Calculated properties

## HfTi2Pt4Sb4 (space group I-42m)
GGA-PBEsol results
elastic stiffness c33: 173.9 GPa
elastic stiffness c44: 56.21 GPa
Poisson's ratio (Voigt–Reuss–Hill average): 0.336
polycrystalline longitudinal sound velocity: 4.275 km s⁻¹
polycrystalline shear wave velocity: 2.123 km s⁻¹
Debye temperature from elastic constants: 254.8 K

## BaCuSrZn (space group No. 160)
GGA-PBEsol results
elastic stiffness c33: 23.08 GPa
elastic stiffness c44: 5.93 GPa
Drude plasma energy ħω_p averaged over directions: 3.673 eV
ωp (basal plane): 3.908 eV
Drude plasma energy ħω_p along the c axis: 3.150 eV
ρ0λ averaged over transport directions: 17.82 10⁻¹⁶ Ω m²

## HfRu2Sb2Zr (space group No. 115)
HSE results
elastic stiffness c33: 244.2 GPa
elastic stiffness c44: 40.02 GPa
Poisson's ratio (Voigt–Reuss–Hill average): 0.372
polycrystalline longitudinal sound velocity: 4.721 km s⁻¹
polycrystalline shear wave velocity: 2.128 km s⁻¹
Debye temperature from elastic constants: 260.8 K

## CHf2N2Nb (space group No. 139)
GGA-PBEsol results
elastic stiffness c33: 564.6 GPa
elastic stiffness c44: 133.7 GPa
Drude plasma energy ħω_p averaged over directions: 6.870 eV
ωp (basal plane): 8.063 eV
Drude plasma energy ħω_p along the c axis: 3.400 eV
ρ0λ averaged over transport directions: 9.118 10⁻¹⁶ Ω m²

## B4AsP3 (space group P63mc)
GGA-PBEsol results
elastic stiffness c33: 443.3 GPa
elastic stiffness c44: 126.2 GPa
maximum phonon frequency at Γ (simulation cell): 793.1 cm⁻¹
alloy formation enthalpy from the P63mc parent compounds BP and BAs: 6.231 meV/atom
Poisson's ratio (Voigt–Reuss–Hill average): 0.139
empirical-model Hv: 23.31 GPa

## AgCa2Pd3 (space group No. 166)
GGA-PBEsol results
elastic stiffness c33: 171.4 GPa
elastic stiffness c44: 35.29 GPa
Drude plasma energy ħω_p averaged over directions: 4.346 eV
ωp (basal plane): 4.258 eV
Drude plasma energy ħω_p along the c axis: 4.519 eV
ρ0λ averaged over transport directions: 15.48 10⁻¹⁶ Ω m²

## Au2IrMg3 (space group No. 123)
HSE results
elastic stiffness c33: 119.2 GPa
elastic stiffness c44: 65.06 GPa
Poisson's ratio (Voigt–Reuss–Hill average): 0.301
polycrystalline longitudinal sound velocity: 3.901 km s⁻¹
polycrystalline shear wave velocity: 2.082 km s⁻¹
Debye temperature from elastic constants: 271.4 K

## Ag3Rh4Ti (space group No. 123)
GGA-PBEsol results
elastic stiffness c33: 238.7 GPa
elastic stiffness c44: 88.55 GPa
Poisson's ratio (Voigt–Reuss–Hill average): 0.344
polycrystalline longitudinal sound velocity: 5.059 km s⁻¹
polycrystalline shear wave velocity: 2.468 km s⁻¹
Debye temperature from elastic constants: 336.2 K

## CGa2Ru2Y (space group No. 123)
HSE results
elastic stiffness c33: 256.7 GPa
elastic stiffness c44: 73.01 GPa
Poisson's ratio (Voigt–Reuss–Hill average): 0.255
polycrystalline longitudinal sound velocity: 6.230 km s⁻¹
polycrystalline shear wave velocity: 3.571 km s⁻¹
Debye temperature from elastic constants: 477.4 K

## CaMg2Sb2 (space group No. 164), at 8 gigapascals
GGA-PBEsol results
elastic stiffness c33: 102.4 GPa
elastic stiffness c44: 43.52 GPa
Poisson's ratio (Voigt–Reuss–Hill average): 0.296
polycrystalline longitudinal sound velocity: 5.117 km s⁻¹
polycrystalline shear wave velocity: 2.756 km s⁻¹
Debye temperature from elastic constants: 316.8 K
experiment: CaMg2Sb2 (P-3m1) at ambient pressure: longitudinal speed of sound = 4.33 km/s (polycrystal), transverse speed of sound = 2.716 km/s (polycrystal)

## As2B3InSb2 (space group No. 160)
GGA-PBEsol results
elastic stiffness c33: 196.1 GPa
elastic stiffness c44: 32.35 GPa
Poisson's ratio (Voigt–Reuss–Hill average): 0.289
empirical-model Hv: 6.331 GPa
polycrystalline longitudinal sound velocity: 4.884 km s⁻¹
polycrystalline shear wave velocity: 2.658 km s⁻¹

## BrO6PdRb (space group No. 149)
GGA-PBEsol results
elastic stiffness c33: 59.14 GPa
elastic stiffness c44: 13.98 GPa
Poisson's ratio (Voigt–Reuss–Hill average): 0.298
polycrystalline longitudinal sound velocity: 4.628 km s⁻¹
polycrystalline shear wave velocity: 2.483 km s⁻¹
Debye temperature from elastic constants: 332.4 K